DFT results

r2SCAN meta-GGA gives orthorhombic manganese sulfide (MnS) (space group No. 36) an average volume per atom of 21.4 Å³ per atom. Experiment gives MnS (F-43m) a volume of 21.95 Å³/atom (diffraction). r2SCAN meta-GGA gives trigonal In5AlP5As (space group No. 156) an average volume per atom of 25.3 Å³ per atom. DFT (PBEsol) gives tetragonal CuGaSn (space group No. 129) an average volume per atom of 18.8 Å³ per atom. PET-OMat-S (machine-learned potential) predicts that tetragonal lithium niobate (LiNbO3) (space group No. 99) has an average volume per atom of 13.3 Å³ per atom. In experiments on LiNbO3 (R3c), the volume is 10.62 Å³/atom (300 K, diffraction). r2SCAN meta-GGA gives tetragonal GaAl4P5 (space group No. 119) an average volume per atom of 20.5 Å³ per atom. CHGNet 0.3.0 (machine-learned potential) predicts that cubic NbPt3 (space group No. 221) has an average volume per atom of 16.0 Å³ per atom. As measured, NbPt3 (P21/m) has a volume of 15.35 Å³/atom (diffraction). r2SCAN meta-GGA predicts that orthorhombic SrMn2P2 (space group No. 69) (remark: doubtful) has an average volume per atom of 17.4 Å³ per atom. MACE-MPA-0+D3(BJ) (machine-learned potential) gives alpha-rhombohedral boron (+1.2% biaxial strain in the (0001) plane) an average volume per atom of 7.1 Å³ per atom. As measured, unstrained B (R-3m) has a volume of 7.32 Å³/atom (diffraction). DFT (PBEsol) predicts that trigonal In4P3As (space group No. 156) (+0.8% uniaxial strain along [0001]) has an average volume per atom of 26.2 Å³ per atom. r2SCAN meta-GGA gives Cd2SnO4 (space group Pbam) (+1.2% biaxial strain in the (100) plane) an average volume per atom of 12.9 Å³ per atom. Experiment gives unstrained Cd2SnO4 (Pbam) a volume of 12.51 Å³/atom (diffraction). DFT-LDA predicts that rhombohedral InAu2Sb (space group No. 166) (+2.4% uniaxial strain along [1-100]) (remark: doubtful: it relaxed to a cell whose proportions differ from the given one's by over 8%) has an average volume per atom of 21.6 Å³ per atom. HISS predicts that rhombohedral Zr2ZnAl3 (space group No. 166) has an average volume per atom of 17.2 Å³ per atom. MACE-MPA-0 (machine-learned potential) gives hexagonal AgTlS (space group No. 187) an average volume per atom of 25.8 Å³ per atom. PET-MAD-S 1.6+D3(BJ) (machine-learned potential) gives cinnabar (HgS) (space group P3221) (-1.6% biaxial strain in the (11-20) plane) an average volume per atom of 23.5 Å³ per atom. Experimentally, unstrained HgS (P3221) has a volume of 23.55 Å³/atom (diffraction). AM05 gives ScNbO4 (space group Cmc21) (+1.6% biaxial strain in the (001) plane) an average volume per atom of 13.0 Å³ per atom. DFT (PBEsol) predicts that hexagonal Zr4ZnC2Sb (space group No. 187) has an average volume per atom of 17.0 Å³ per atom. AM05 predicts that trigonal NaLiZnO2 (space group No. 156) has an average volume per atom of 10.9 Å³ per atom. HSE06 hybrid DFT gives tetragonal silicon disulfide (SiS2) (space group No. 140) an average volume per atom of 17.8 Å³ per atom. As measured, SiS2 (I-42d) has a volume of 21.34 Å³/atom (diffraction). HSE06 hybrid DFT gives orthorhombic RuPtO4 (space group No. 65) (at 4 GPa) an average volume per atom of 10.3 Å³ per atom. r2SCAN meta-GGA predicts that tetragonal AuSiP2 (space group No. 115) has an average volume per atom of 19.5 Å³ per atom. r2SCAN meta-GGA predicts that K3Cu3P2 (space group R-3m) (at 2 GPa) has an average volume per atom of 21.8 Å³ per atom. When K3Cu3P2 (R-3m) at ambient pressure is measured, the volume is 23.53 Å³/atom (diffraction). GFN1-xTB (tight binding) gives rhombohedral Pb4SnSe2Te3 (space group No. 160) (-3% biaxial strain in the (0001) plane) an average volume per atom of 27.0 Å³ per atom. DFT (PBEsol) gives BaPdCuGa (space group R3m) an average volume per atom of 22.6 Å³ per atom. PET-OMat-S+D3(BJ) (machine-learned potential) predicts that orthorhombic Cd3SSe2 (space group No. 36) has an average volume per atom of 27.5 Å³ per atom.